Computed values

PBEsol gives orthorhombic chrome carbide an electronic DOS in a window of about ±0.4 eV centered on the Fermi energy of 0.681 states/eV per atom. MS0 gives Sc2ZrIn in P4/mmm a volume of 23 Å³ per atom. rMGGAC predicts that 1T-vanadium diselenide in P3̄m1 (at 1.5 GPa) has a net magnetic moment μ of 0.4 μB/atom. WC gives CdTiO3 in Pnma (+1.6% uniaxial strain along [001]) a calculated electronic band gap of 2.2 eV. As measured, unstrained CdTiO3 (Pnma) has a band gap of 2.8 eV (powder, diffuse reflectance). LAK gives La2 O6 Pb1 Sr1 in R3̄ an average electron effective mass of 0.67 m_e. PET-MAD-S 1.6 (machine-learned potential) predicts that Bi1 Pd6 Te2 in I4mm has a volume of 20 Å³ per atom. PBEsol gives F5 Lu1 Mg1 in C2/c a volume of 14 Å³ per atom. MACE-MPA-0 (machine-learned potential) predicts that Mg3 Ti4 in I4/mmm has a bulk modulus B_0 of 69 GPa. HSE06 predicts that Hg4 Pb1 S3 Te2 in I4/mmm (remark: doubtful: it includes the strain energy of another functional's geometry) has an enthalpy of formation of -0.1 eV per atom. optB86b-vdW gives Se3 Ta2 in P2₁/m (+1.5% biaxial strain in the (001) plane) an electronic DOS in a window of about ±0.2 eV centered on the Fermi energy of 0.439 states/eV per atom. MACE-MPA-0 (machine-learned potential) gives N5 Sc4 Y1 in I4/m a bulk modulus B_0 of 177 GPa. HSE06 gives S8 Sn1 Ti1 Zr2 in P3̄m1 a calculated electronic band gap of 1.2 eV. r2SCAN predicts that Ni3 Pt5 in P4/mmm (spins ferromagnetic) has an electronic DOS in a window of about ±0.4 eV centered on the Fermi energy of 0.963 states/eV per atom, an electron spin polarization in an energy window around E_F of -49.73 % and a largest atomic spin magnetic moment of 1.008 μ_B. r2SCAN predicts that BeCdGe2As4 in I-42m has a mass per unit volume of 5.255 g/cm3, a nearest-neighbor distance averaged over all atoms of 2.348 Å, a unit cell dimension a of 5.651 Å, a cell length c of 11.21 Å and an average Cd-site bond length (4 nearest neighbors) of 2.583 Å. OFR2 gives cobalt disilicide in Pnnm a volume of 13 Å³ per atom. Experimentally, CoSi2 (Fm-3m) has a volume of 12.87 Å³/atom (diffraction). HSE06 gives Au1 Ga1 in P2₁/m a volume of 18 Å³ per atom. Measurements on Au1 Ga1 (Pnma) find a volume of 17.14 Å³/atom (diffraction).